Calculated properties

According to TPSS, AlB2-type HfB2 (uniaxial strain ε = +1% along [0001]) has an atomic volume of 9.9 A^3/atom. In experiments on unstrained HfB2 (P6/mmm), the volume is 9.90 Å³/atom (diffraction).
At the PET-MAD-S 1.6 (machine-learned potential) level, Cu2ZnGeS4 [Ama2] (ε_biax = -1% in the (001) plane) shows an atomic volume of 18.4 A^3/atom.
According to PET-MAD-S 1.6 (machine-learned potential), In2AlSe4 [I-4] has an atomic volume of 29.2 A^3/atom.
According to r²SCAN, Pd3Au8 [C2/m] has an atomic volume of 16.8 A^3/atom.